1. MnP-type NiSi [Pnma], +2.4% uniaxial strain along [001]: CHGNet 0.3.0 (machine-learned potential) (remark: doubtful: it relaxed to a cell whose proportions differ from the given one's by over 8%) volume 12.2 Å³/atom [experimental value: unstrained NiSi (Pnma): volume 12.10 Å³/atom (diffraction)]
2. NbAs2 [Pa-3]: r²SCAN (remark: doubtful: it includes the strain energy of another functional's geometry) total-energy difference E − E_C2/m 694.8 meV/atom